Simulation summary

1. MgLa<sub>2</sub>VO<sub>6</sub> in R-3, #148, (11-20) slab, 5.5 Å thick film: DFT (PBEsol) electron affinity 2.8 eV
2. Ga4Se3S in Cm, sheet, 1 layer: rev-vdW-DF2 (remark: doubtful) electron affinity 4.2 eV
3. iron trialuminide (FeAl<sub>3</sub>) in P4<sub>2</sub>/mnm, #136, (001) slab, 12.6 Å thick film: DFT (r2SCAN) electron affinity 3.8 eV
4. cobalt(IV) oxide (CoO<sub>2</sub>) in R-3m, #166, ultrathin sheet, 4-layer stack: HSE06+D3(BJ) (remark: doubtful) electron affinity 6.9 eV
5. dilithium oxide (Li<sub>2</sub>O) in P4<sub>2</sub>/mnm, #136, (100) slab, 10.7 Å thick film: HISS electron affinity 0.7 eV
6. stannous sulfide (SnS) in P4/nmm, #129, (100) slab, 10.4 Å thick film: HISS electron affinity 3.8 eV; vs experimental value: SnS (orthorhombic (GeS-type, Pnma)): electron affinity 3.78 eV ((100) face, photoemission plus optical absorption)
7. ordered Sn<sub>0.5</sub>Ge<sub>0.5</sub>SSe in Cm, #8, ultrathin sheet, 2-layer stack: HSE06+D3 (remark: doubtful) electron affinity 5.2 eV
8. BiIn<sub>3</sub>Se<sub>6</sub> in P2<sub>1</sub>/m, #11, (010) slab, 8.3 Å thick film: DFT (PBEsol) electron affinity 4.3 eV
9. BiSbTe3 in R3m, sheet, 1 layer: rev-vdW-DF2 electron affinity 4.5 eV
10. Ba<sub>3</sub>MgGe<sub>2</sub> in Ibam, #72, (010) slab, 7.7 Å thick film: DFT (r2SCAN) electron affinity 1.6 eV
11. Li<sub>2</sub>RaSiS<sub>4</sub> in I-42m, #121, (100) slab, 16.5 Å thick film: N12 electron affinity 2.8 eV
12. tellurium(IV) oxide (TeO<sub>2</sub>) in Fdd2, #43, (010) slab, 10.6 Å thick film: HSEsol+SOC electron affinity 2.4 eV
13. VSn<sub>2</sub>PtS<sub>8</sub> in Cm, #8, ultrathin sheet, layer number N = 1: HSE06+D3(BJ) (remark: doubtful: this k-mesh is coarse for a metal) electron affinity 5.2 eV
14. Sb2S3, sheet: DFT (LDA) electron affinity 4.5 eV
15. BaScAuSe<sub>3</sub> in P2<sub>1</sub>/m, #11, (010) slab, 6.1 Å thick film: TASK electron affinity 2.8 eV
16. ordered Mg<sub>0.5</sub>Zn<sub>0.5</sub>Te in I-42d, #122, (110) slab, 15.5 Å thick film: r²SCAN+rVV10 electron affinity 3.2 eV
17. distrontium silicate (Sr<sub>2</sub>SiO<sub>4</sub>) in Fddd, #70, (001) slab, 16.1 Å thick film: HISS electron affinity 1.7 eV
18. InGaSe<sub>3</sub> in Cmc2<sub>1</sub>, #36, ultrathin sheet, 2-layer stack: N12 electron affinity 4.7 eV
19. ordered Mg<sub>0.8</sub>Cd<sub>0.2</sub>Te in R3m, #160, (11-20) slab, 4.6 Å thick film: vdW-DF-C09 electron affinity 3.0 eV
20. YO<sub>2</sub> in C2/m, #12, (010) slab, 7.4 Å thick film: hybrid DFT (HSE06) electron affinity 1.1 eV
21. TiMnO<sub>4</sub> in P2/c, #13, (001) slab, 7.3 Å thick film: DFT (LDA) (remark: not the ground state) electron affinity 6.3 eV
22. InGa<sub>5</sub>Se<sub>2</sub>S<sub>4</sub> in Cm, #8, ultrathin sheet, layer number N = 1: DFT (LDA) (remark: doubtful) electron affinity 4.4 eV
23. Cs<sub>3</sub>GaF<sub>6</sub> in R-3, #148, (11-20) slab, 10.1 Å thick film: DFT (LDA) (remark: doubtful: the cells may differ in a second way, such as a distortion that only some of them made, so their differences needn't come from the stated change) electron affinity 2.0 eV
24. BiAsS<sub>3</sub> in Pnma, #62, (010) slab, 3.8 Å thick film: DFT (PBEsol) electron affinity 3.5 eV
25. SiGe in Cm, (010) surface, 5.9 Å film, hydrogen-capped: WC electron affinity 3.1 eV
26. BaGaTaO<sub>5</sub> in C2/c, #15, (010) slab, 9.4 Å thick film: HSE12 electron affinity 3.2 eV
27. Cs<sub>2</sub>RuO<sub>2</sub>Cl<sub>4</sub> in I4/mmm, #139, (100) slab, 3.6 Å thick film: HISS+SOC electron affinity 4.1 eV
28. InSbTe<sub>2</sub> in R-3m, #166, (10-10) slab, 6.4 Å thick film: WC electron affinity 4.4 eV
29. SmCuO<sub>2</sub> in R-3m, #166, (11-20) slab, 3.6 Å thick film: DFT (r2SCAN) electron affinity 3.8 eV
30. FrNa<sub>2</sub>Bi, (010)-cut slab, film thickness ~8 Å, plane indexed on the ordered lattice: DFT (r2SCAN) electron affinity 2.2 eV
31. BaGaAlTe<sub>4</sub>, (100)-cut slab, approximately 8 Å thick, indexed in the ordered unit cell, with Se on the outermost Te sites: DFT (r2SCAN) electron affinity 3.3 eV
32. thallium(I) hexafluoroarsenate (TlAsF<sub>6</sub>) in R-3, #148, (11-20) slab, 7.6 Å thick film: DFT (PBEsol) electron affinity 4.5 eV